Calculated properties

formula & space group & method & volume [Å³ per atom] & experimental value \\
\hline
Li4WO5 & C2/m & r2SCAN+U & 8.7 & - \\
Na5Li3O4 & P-42m, tetragonal & vdW-DF3-opt2 & 11.1 & - \\
HfSbTe & P4/nmm & r2SCAN+D4 & 24.9 & - \\
Li2CaSi & Fm-3m & GGA-PBEsol & 17.2 & - \\
elpasolite Cs2NaLuCl6 & - & r2SCAN meta-GGA & 30.3 & - \\
Ac2SnTe4Se3 & Ama2, orthorhombic & r2SCAN+rVV10 & 30.8 & - \\
AgLuS2 & P-3m1, trigonal & r2SCAN meta-GGA & 20.7 & - \\
NASICON-type RbSn2(PO4)3 & - & r2SCAN meta-GGA & 13.4 & volume = 13.39 Å³/atom (293 K, diffraction) \\
Li5Nb5W3O24 & R3, rhombohedral & r2SCAN meta-GGA & 11.3 & - \\
SrY5As4 & P-3m1 & r2SCAN+rVV10 & 28.8 & - \\
Zn3P2F2 & P2, monoclinic & r2SCAN+rVV10 & 16.0 & - \\
BaCa(O2)2 & C2/m, monoclinic & r2SCAN+rVV10 & 14.1 & - \\
CsSi4(SeH)3Se7 & P1, triclinic & r2SCAN+rVV10 & 28.2 & - \\
SmPt3B & P4mm, tetragonal & r2SCAN meta-GGA & 16.1 & - \\
Sn3F8 & P21/c, monoclinic & rev-vdW-DF2 & 15.9 & - \\
LuInS2 & R-3m, rhombohedral & r2SCAN+rVV10 & 24.1 & - \\
Pt2GeSiTe2 & P21, monoclinic & r2SCAN meta-GGA & 20.3 & - \\
Li2ThCl6 & P-31m, trigonal & r2SCAN+rVV10 & 23.7 & - \\
LiScIrGe & F-43m, cubic & GGA-PBEsol & 14.8 & - \\
Zr2TlC MAX phase & - & r2SCAN meta-GGA & 18.6 & - \\
Ca5Au2 & C2/c, monoclinic & r2SCAN+rVV10 & 31.2 & volume = 31.50 Å³/atom (diffraction) \\
AcBiO2Se & Cm, monoclinic & r2SCAN meta-GGA & 21.5 & - \\
Rb2HfI6 & I4/m, tetragonal & r2SCAN+rVV10 & 41.6 & - \\
Ba3PCl3 & Pm-3m, cubic & r2SCAN meta-GGA & 37.4 & - \\